| formula | space group | theory | remark | highest zone-center phonon frequency [cm⁻¹] | expt. |
|---|---|---|---|---|---|
| monoclinic MgZn<sub>3</sub>Se<sub>4</sub> | Pm | DFT-HSE06 | without LO-TO splitting | 300 | - |
| tetragonal NbAs | P4/nmm | DFT-HSE06 | without LO-TO splitting | 241 | NbAs (body-centred tetragonal, non-centrosymmetric (C4v), I41md): highest zone-centre phonon = 275 cm⁻¹ (single crystal, 300 K, Raman spectroscopy) |